DFT results

Cs2O4Te (P4122); DFT-r2SCAN; V/N 21.7 Å³ per atom
SSe2Ti2 (P21/m); DFT-r2SCAN; V/N 20.2 Å³ per atom
AsCNbZr (P-3m1); DFT-r2SCAN; V/N 15.3 Å³ per atom
Ca2I2Po (R-3m); HSE06+D3; V/N 36.1 Å³ per atom
BiLiOS (P4/nmm); r2SCAN+D4; V/N 18.1 Å³ per atom
SrCa (Pm-3m); DFT-r2SCAN; V/N 49.7 Å³ per atom
Br2PdTe (P-1); r2SCAN+rVV10; V/N 26.8 Å³ per atom
B2 ZrCo (Pm-3m); DFT-r2SCAN; V/N 16.5 Å³ per atom [observed: volume 16.09 Å³/atom (diffraction)]
H3LiO5S (P1); DFT-r2SCAN; V/N 10.3 Å³ per atom
Na4SnW3O12 (sodium tin tungsten oxide) (Cc); r2SCAN+rVV10; V/N 14.9 Å³ per atom
BNTe (P321); DFT-r2SCAN; V/N 19.8 Å³ per atom
TcF3 (technetium fluoride) (R-3c); DFT-r2SCAN; V/N 13.0 Å³ per atom
CaHgGa (P-6m2); DFT-r2SCAN; V/N 23.2 Å³ per atom
AgPo2 (Pa-3); DFT-r2SCAN; V/N 31.1 Å³ per atom
IIn3Te (Cmcm); r2SCAN+rVV10; V/N 35.6 Å³ per atom
BiBrClI (Pnma); r2SCAN+D3; V/N 36.8 Å³ per atom